DFT results

When TiBr2 (space group Fm-3m, #225) is calculated with DFT (PBEsol), the atomic volume is 23.0 Å^3/atom. Experiment gives PtP2 (Pa-3) a volume of 15.40 Å³/atom (diffraction). We ran DFT (PBEsol) on PtP2 (space group C2/c) and found that its atomic volume is 16.5 Å^3/atom.